First-principles data

3R-Ni7Y2 / r²SCAN / volume per atom 14 Å³/atom
orthorhombic Er5As4Se (#71) / r²SCAN+rVV10 / volume per atom 23 Å³/atom
orthorhombic yttrium trifluoride / r²SCAN / volume per atom 12 Å³/atom [expt.: volume 11.96 Å³/atom (diffraction)]
tetragonal CuAg2PSe4 (#82) / r²SCAN / volume per atom 23 Å³/atom
tetragonal RuNa4O4 (#87) / r²SCAN / volume per atom 13 Å³/atom
LaHg2 (P6/mmm) / r²SCAN+rVV10 / volume per atom 26 Å³/atom [expt.: volume 25.83 Å³/atom (diffraction)]
CuMgInTe3 (I-42d) / r²SCAN / volume per atom 31 Å³/atom
Co16Ru47Ga (Cm) / r²SCAN / volume per atom 13 Å³/atom
ZnIn2TeS3 (P3m1) / r²SCAN+rVV10 / volume per atom 25 Å³/atom
cubic Ta3TiC4 (#221) / r²SCAN / volume per atom 11 Å³/atom
tetragonal Rh4Mn (#87) / r²SCAN / volume per atom 14 Å³/atom
orthorhombic Bi3Pb5 (#38) / r²SCAN+rVV10 / volume per atom 32 Å³/atom
xilingolite (Bi2Pb3S6) / r²SCAN+rVV10 / volume per atom 26 Å³/atom [expt.: Bi2Pb3S6 (Cmcm): volume 25.89 Å³/atom (diffraction)]
monoclinic CrGa35N36 (#8) / r²SCAN / volume per atom 11 Å³/atom
W3Mo (Fm-3m) / r²SCAN+rVV10 / volume per atom 16 Å³/atom
LiCdGe (P21/c) / r²SCAN / volume per atom 21 Å³/atom